DFT results

Crystal & Space group & System & Method & Remark & Result & measured \\
\hline
hexagonal Co6 Ta1 W1 & #187 & substitutional Ni on the Co site (Ni$_{\mathrm{Co}}$) (site 2 of 2), 8.33% Ni & DFT-PBE & - & average DOS within approximately ±0.4 eV of the Fermi level 0.841 states/eV per atom; spin polarisation of the electronic states near the Fermi level -16.59 %; total magnetization of the cell 4.137 Bohr magnetons; highest spin moment of any atom 0.497 Bohr magnetons & - \\
tetradymite-type Sb$_2$SeTe$_2$ & - & two-dimensional structure, 1 layer & DFT-HSE06 & - & calculated E$_g$ (direct) 1.254 eV & bulk Sb2SeTe2 (R-3m): band gap 0.34 eV (296 K, optical transmission) \\
monoclinic Cr1 Nb1 Se4 & #10 & two-dimensional structure, 1 layer & DFT-PBE & - & magnetization M 0.4 μB per atom & - \\
orthorhombic ordered Sn$_{0.25}$Ge$_{0.125}$Si$_{0.625}$ & #38 & neutral vacancy on the Sn sublattice (V$_{\mathrm{Sn}}$) (next to 4 Si), 32-atom cell, from the pure elements & PET-OMat-S (machine-learned potential) & doubtful: the cell, or its vacuum, may be too small for this result & ΔE$_f$ 2.5 eV & - \\
Zn3SnTe4 & Pm-3m & - & DFT-PBEsol & - & volumetric mass density 6.905 g/cm³; average nearest-neighbor distance 2.916 angstrom; lattice parameter a 5.833 angstrom; average nearest-neighbor distance around Sn (CN = 6) 2.916 angstrom; average nearest-neighbor distance around Zn (CN = 6) 2.916 angstrom & - \\
tetragonal C3 Nb2 Ta1 & #139 & (001) face, 20.2 Å film & DFT-PBE & - & average nearest-neighbor distance 2.197 angstrom; separation of the film's two opposite outermost atomic planes 17.99 angstrom; shortest interatomic distance 2.085 angstrom & - \\
cubic tantalum monocarbide & - & (001) face, 9.0 Å film & DFT-PBE & - & WF 3.5 eV & work function 4.3 eV ((001) face, experiment quoted from Aizawa) \\
monoclinic Cu5 Ni1 & #12 & - & RPBE & - & average DOS within approximately ±0.2 eV of the Fermi level 0.435 states/eV per atom & - \\
cubic Pb3 Sn1 Te4 & #221 & - & DFT-PBE & - & θ$_D$^el 183.5 K & - \\
monoclinic ordered In$_{0.375}$Ga$_{0.375}$Al$_{0.25}$N & #6 & - & DFT-PBE & - & calculated band gap 0.9 eV & - \\
magnesia (MgO) & - & slab cut parallel to the (110) plane, about 7 Å thick & DFT-PBEsol & - & electron affinity 2.7 eV & - \\
orthorhombic ordered AlAs$_{0.5}$Sb$_{0.5}$ & #31 & - & GW (G0W0@PBE) & - & calculated band gap 1.5 eV & - \\
tetragonal ordered SrHf$_{0.5}$Ti$_{0.5}$O$_3$ & #123 & - & BLYP & doubtful: it includes the strain energy of another functional's geometry & ΔH$_f$ -3.5 eV atom⁻¹ & - \\
α-tin(II) sulfide & - & - & optB88-vdW & doubtful: it includes the strain energy of another functional's geometry & ΔH$_f$ -0.6 eV atom⁻¹ & formation enthalpy -101 kJ/mol (orthorhombic) \\
monoclinic Co1 Fe1 Ni1 & #12 & - & DFT-r2SCAN & - & magnetization M 1.7 μB per atom & Fe0.333Co0.333Ni0.333 (alloy, Fm-3m): saturation moment per atom 1.702 μB (5 K, SQUID magnetometry) \\
tetragonal ordered Hf$_{0.5}$Ti$_{0.5}$N & #123 & (110) face, 6.6 Å film & DFT-PBE & - & average DOS within approximately ±0.2 eV of the Fermi level 0.413 states/eV per atom & - \\